Simulation summary

[HSE06 hybrid DFT] SrMgZnGa2 (I-4m2, #119): density of states N(E) averaged over approximately EF ± 0.2 eV = 0.353 states/eV per atom
[r2SCAN meta-GGA] MgScNiCu (F-43m, #216): unit-cell parameter a = 6.257 Å, ρ_calc = 5.192 g/cc, average nearest-neighbor distance = 2.709 Å
[DFT (PBEsol)] Ti2Sn (I4/mmm, #139) (remark: without LO-TO splitting): maximum zone-center phonon frequency (no LO-TO splitting) = 264 1/cm
[AM05] Sn3SiO8 (R-3, #148): effective mass of electrons = 0.17 mₑ
[HSE06 hybrid DFT] InAlO3 (R3m, #160), uniaxial strain ε = +1% along [11-20]: theoretical energy gap = 3.86 eV
[HSE06 hybrid DFT] VSb2 (I4/mcm), -1% biaxial strain in the (110) plane: lowest zone-center optical phonon frequency (negative if imaginary) = 121.7 1/cm
[DFT (PBEsol)] Cd6Te5Se (Cm, #8): polycrystalline longitudinal sound velocity = 3.242 km/s, isotropic aggregate VS = 1.550 km/s, Debye temperature from elastic wave velocities = 161.7 K
[HSE06 hybrid DFT] BaPt2Ga2 (I4/mmm) (remark: doubtful: it includes the strain energy of another functional's geometry): formation energy = -0.87 eV/atom
[PET-OMat-S (machine-learned potential)] LaSeS (Cm, #8): formation energy = -1.76 eV/atom
[r2SCAN meta-GGA] CaAg3Ga (I4mm, #107): volume per atom = 21.0 Å3/atom
[r2SCAN meta-GGA] TiZn3 (P6_3/mmc, #194): phonon-limited basal-plane resistivity at room temperature = 28.70 micro-ohm cm, ρph(300 K) along c = 28.80 micro-ohm cm, EPC constant λ = 0.430, electron mean free path (EMFP) at room temperature = 6.900 nm
[DD-r2SCANH] MgZnSc4O8 (R3m, #160), lattice fixed to that of MgZnGa4O8: theoretical energy gap = 6.84 eV
[HSE06 hybrid DFT] MgZn2O3 (I-4m2, #119), pressure: 2 GPa: theoretical minimum direct energy gap = 3.081 eV; vs measured: MgZn2O3 (alloy, P63mc): band gap 3.99 eV (film, optical transmission)
[DFT (PBEsol)] AlLaCu (P4/nmm, #129): electron-phonon resistivity at 300 K = 44.7 micro-ohm cm
[DFT (PBEsol)] Ca4SSe3 (Cmmm, #65), (001)-plane biaxial strain: -3.6%, cell clamped out of plane: lowest zone-center optical phonon frequency (negative if imaginary) = 83.56 1/cm, average high-frequency dielectric constant = 5.943, isotropically averaged refractive index n(λ → ∞) = 2.438
[DFT (PBEsol)] Li2TeBr4I2 (I4/m, #87): effective mass of electrons = 0.46 mₑ
[r2SCAN+rVV10] Ni2SiO4 (Fd-3m), +0.8% biaxial strain in the (110) plane: total magnetic moment per atom = 0.57 μ_B/atom
[SevenNet-l3i5 (machine-learned potential)] CdIn2GeSbAs3 (Cm, #8), +1.5% strain along [010], no Poisson relaxation: strain energy Es = 1.492 meV atom⁻¹, σ (uniaxial, tension positive) = 1.065 GPa
[r2SCAN meta-GGA] Cs2POF5 (I4mm, #107): ε(0) = 5.1
[HSE06 hybrid DFT] MnHg3Se4 (P-42m, #111): theoretical energy gap = 0.65 eV
[r2SCAN meta-GGA] YScAl2N4 (R3m, #160): volume per atom = 10.6 Å3/atom
[WC] K2NaLiSe2 (P-4m2): volume per atom = 26.5 Å3/atom
[r2SCAN+D3(BJ)-ATM] rhombohedral perovskite KNbO3: volume per atom = 12.9 Å3/atom; vs measured: KNbO3 (P4mm): volume 12.98 Å³/atom (diffraction)
[DFT (PBEsol)] YZn (Cmcm, #63), lattice fixed to that of YAl: average nearest-neighbor distance = 2.874 Å, average Zn-site bond length (2 nearest neighbors) = 2.705 Å
[HSE06 hybrid DFT] Ba2CuAuO4 (P4/mmm), -3% biaxial strain in the (100) plane: theoretical energy gap = 0.00 eV
[SevenNet-0 (machine-learned potential)] ZrTi3Si2Ge2 (Pm) (remark: without LO-TO splitting): maximum zone-center phonon frequency (no LO-TO splitting) = 354 1/cm
[r2SCAN meta-GGA] CoAl (P4/mmm, #123): formation energy = -0.54 eV/atom; vs measured: CoAl (Pm-3m): formation enthalpy -26.4 kcal/mol (298 K)
[DFT (PBEsol)] NaBiW2O8 (I-4): volume per atom = 13.1 Å3/atom
[DFT (PBEsol)] post-perovskite MgGeO3 (Cmcm), +2.25% uniaxial strain along [010], other dimensions held: lowest zone-center optical phonon frequency (negative if imaginary) = 110.8 1/cm, average high-frequency dielectric constant = 4.053, isotropically averaged refractive index n(λ → ∞) = 2.013; vs measured: unstrained MgGeO3 (phase not stated): refractive index 1.755 (at 589 nm, middle principal value)
[DFT-LDA] VH4O2Cl2 (C2/m, #12) (remark: not the ground state): largest on-site spin moment = 3.040 Bohr magnetons
[MACE-MPA-0 (machine-learned potential)] Rh3CuAl4 (P4/mmm, #123): elastic modulus C44 = 104.0 GPa, isotropic Poisson ratio (VRH) = 0.297, polycrystalline longitudinal sound velocity = 6.242 km/s, isotropic aggregate VS = 3.353 km/s, Debye temperature from elastic wave velocities = 469.1 K
[MACE-MPA-0 (machine-learned potential)] NaBaLaBr6 (P3, #143): G_Hill = 12.67 GPa, Young's modulus (Voigt–Reuss–Hill average) = 33.00 GPa, elastic modulus C11 = 40.93 GPa, elastic modulus C12 = 17.82 GPa, elastic modulus C13 = 22.99 GPa, elastic modulus C33 = 42.39 GPa